Simulation summary

rhombohedral CoMnFe2O6 (space group No. 146) by HSE → mean atomic volume 10 Å³ per atom
monoclinic LiFe2F6 (space group No. 5) by r2SCAN+U → formation energy from the elements -2.7 eV/atom
hexagonal Ca5Sb3H (space group No. 193) by GGA-PBE → formation energy from the elements -1.0 eV/atom
tetragonal CuGaCl4 (space group No. 82) by GGA-PBE → magnetic moment 0.0 Bohr magnetons per atom
cubic Cs2AgScCl6 (space group No. 225) by r²SCAN → density 3.65 g cm⁻³, energy above the convex hull of competing phases -18 meV/atom, atomization energy per atom 3.71 eV/atom
hexagonal RbTiF5 (space group No. 176) by r2SCAN+U → density 3.23 g cm⁻³, energy above the convex hull of competing phases 53 meV/atom
rhombohedral RbGeBr3 (rubidium germanium tribromide) (space group No. 160) by r2SCAN+rVV10 → density 3.93 g cm⁻³, energy above the convex hull of competing phases 20 meV/atom, atomization energy per atom 3.04 eV/atom
monoclinic LaGdO3 (lanthanum gadolinium oxide) (space group No. 14) by r²SCAN → magnetic moment 0.0 Bohr magnetons per atom
rhombohedral CuGaF6 (space group No. 155) by GGA-PBE → magnetic moment 0.0 Bohr magnetons per atom
TlMgCl3 (space group Pnma) by r2SCAN+rVV10 → formation energy from the elements -1.8 eV/atom
orthorhombic KGa (space group No. 62) by r²SCAN → magnetic moment 0.0 Bohr magnetons per atom
elpasolite Cs2KScCl6 (space group No. 225) by G0W0 from r2SCAN, before the exciton → calculated G0W0 band gap without excitonic effects 7.70 eV
Sc3Ni2Te2 (space group P-3m1) by r²SCAN → magnetic moment 0.0 Bohr magnetons per atom
monoclinic AgVWO6 (space group No. 8) by HSE → calculated smallest direct band-gap energy E_g,dir 2.74 eV
cubic VB (vanadium monoboride) (space group No. 225) by GGA-PBE → mean atomic volume 10 Å³ per atom [measured: VB (Cmcm): volume 9.43 Å³/atom (diffraction)]
orthorhombic FeCoAs (space group No. 62) by GGA-PBE → magnetic moment 0.7 Bohr magnetons per atom